Simulation summary

formula  space group  theory  remark  volume [Å³ per atom]  experiment
Mg3FeO4  Pm-3m  DFT-r2SCAN  -  9.4  -
Na4InBr5  I4/m  r2SCAN+D4  -  28.4  -
silicon telluride  P-31m  DFT (LDA)  -  26.7  -
SnPb2Mg2Se2Te3  Imm2  DFT-HSE06  -  28.8  -
CaLaS2  P4/mmm  DFT-r2SCAN  -  24.5  -
V6Cr4MoIn  Immm  r2SCAN+rVV10  -  13.2  -
SbAs  Imm2  rev-vdW-DF2  -  26.0  SbAs (R-3m): volume = 25.35 Å³/atom (diffraction)
Zr3HfTi2GeSi2  Amm2  DFT-r2SCAN  -  18.3  -
CoAs2O6  P-31m  PET-OMat-S (machine-learned potential)  not the ground state  10.4  -
Ru2NiCu  P4/mmm  DFT-r2SCAN  -  12.4  -
La3Rh2InGa2  Amm2  HSEsol  -  23.4  -
Ti  P6/mmm  SevenNet-l3i5 (machine-learned potential)  -  17.0  Ti (P63/mmc): volume = 17.66 Å³/atom (diffraction)